Calculations on a neutral Vac_O center (next to 1 Mn and 1 Nb) in Ba3MnNb2O9 [P-3m1] (30-atom cell) with r2SCAN+rVV10 yield a M_tot per cell of 8 μB and a maximum site-projected spin moment of 4.272 μB.

Calculations on the Rh3Ni4(001) surface [I4/mmm] (12.2 Å film) with r²SCAN yield a work function of 5.06 eV.

Calculations on a Ta_Sb center (5-fold site) in Sb2AsS2 [C2/m] (1 in 12) with r2SCAN+D3(BJ) yield a lattice parameter along the a axis of 11.22 Å, a b-axis length of 3.875 Å, a lattice parameter c of 12.37 Å, an average nearest-neighbor distance at the 5-coordinate dopant site of 2.402 Å and a relative variation of the volume per atom of 0.412 %.

Calculations on a neutral O_i center in ordered Sn0.0625Ge0.125Si0.8125 [P-42m] (32-atom cell) with evGW0@r2SCAN yield a calculated widest DOS gap near the Fermi level EF of 0.962 eV and a calculated ε(lowest unoccupied) − ε(highest occupied) of 0.962 eV.

With PBEsol, we obtain for BaCd2 [Imma] an electronic DOS in a window of about ±0.2 eV centered on the Fermi energy of 0.698 states/eV per atom.

Calculations on the KGaPo2(101) surface [I4/mcm] (8.2 Å film) with WC yield an ionization energy of 4.30 eV.

Calculations on a neutral Pt vacancy (site 1 of 4) in WMn2Pt9 [P4/mmm] (24-atom cell, from the pure elements) with PBEsol yield a ΔEf of 1.87 eV.

With PBEsol, we obtain for an Ir_Mg center in wurtzite-derived Mg2PN3 (1 in 12) a substitution energy E_sub of 5.48 eV.

With r2SCAN+D3(BJ), we obtain for the Na3VBr6(100) surface [C2] (13.4 Å film) a magnetic moment of 0.20 μB/atom.

With HSE06, we obtain for weberite Na2NiFeF7 (remark: not the ground state) a calculated widest DOS gap near the Fermi level EF of 3.243 eV, a calculated ε(lowest unoccupied) − ε(highest occupied) of 3.243 eV and a maximum site-projected spin moment of 4.283 μB. In the lab, Na2NiFeF7 (Imma) shows an ordered moment of 4.93 μB (for Fe, 4.2 K, neutron powder diffraction).

Calculations on the SrCoAsO6(11-20) surface [P312] (9.7 Å film) with PBEsol+U (remark: doubtful: it includes the strain energy of another functional's geometry) yield a surface energy γ of 0.86 J m⁻².

Calculations on BaSr2CaSb2O [I4mm] with PBEsol yield a cell volume per atom of 30.2 Å3/atom.

With PBEsol+D3(BJ), we obtain for a P_O center (1-fold site) in SeO2 [P212121] (1 in 16) a M_tot per cell of 1 μB and a maximum site-projected spin moment of 0.684 μB.

With PBEsol, we obtain for Co4Pt3Ni [Immm] a magnetic moment of 1.12 μB/atom.

With PBEsol, we obtain for the Cr4SnS8(001) surface [F-43m] (15.0 Å film) a magnetic moment of 0.87 μB/atom.

Calculations on a sheet of Sn2Ge2S3Se5 [Pm] (3 layers) with HSEsol yield a calculated electronic band gap of 0.98 eV.

Calculations on the Ti4TaAl5(110) surface [P4/mmm] (7.9 Å film) with SevenNet-l3i5 (machine-learned potential) yield a surface energy γ of 1.56 J m⁻².

Calculations on a neutral Vac_Pd center in Pd4Zn2SnGe [P4/mmm] (32-atom cell, from the pure elements) with PET-OMat-S (machine-learned potential) yield a ΔEf of 1.03 eV.

With r²SCAN, we obtain for a Fe_W center in alpha-WO3 [P4/ncc] (1 in 8) a calculated widest DOS gap near the Fermi level EF of 0.414 eV and a calculated ε(lowest unoccupied) − ε(highest occupied) of 0.000 eV. Experimentally, undoped WO3 (monoclinic) has a band gap of 2.6 eV (approximate value).

With TM, we obtain for a Pd_Ge center in wurtzite-derived MgGeN2 (1 in 8) a M_tot per cell of 2 μB and a maximum site-projected spin moment of 0.774 μB.

Calculations on Hf2IrAl3 [R-3m] with r²SCAN yield an electronic DOS in a window of about ±0.4 eV centered on the Fermi energy of 0.584 states/eV per atom.

With RS-DDH, we obtain for a neutral Al_In center (site 1 of 2) in ScIn2Al3N6 [Cm] (36-atom cell) a calculated widest DOS gap near the Fermi level EF of 3.185 eV and a calculated ε(lowest unoccupied) − ε(highest occupied) of 3.185 eV.

With PBEsol+U, we obtain for BeCu2GeS4 [C2] a cell volume per atom of 16.8 Å3/atom.

Calculations on a (110)-cut slab of Au3In3Sn2 (about 10 Å thick ({110} on the underlying tetragonal axes), with Sb for the outermost In) with r²SCAN yield an electronic DOS in a window of about ±0.2 eV centered on the Fermi energy of 0.377 states/eV per atom.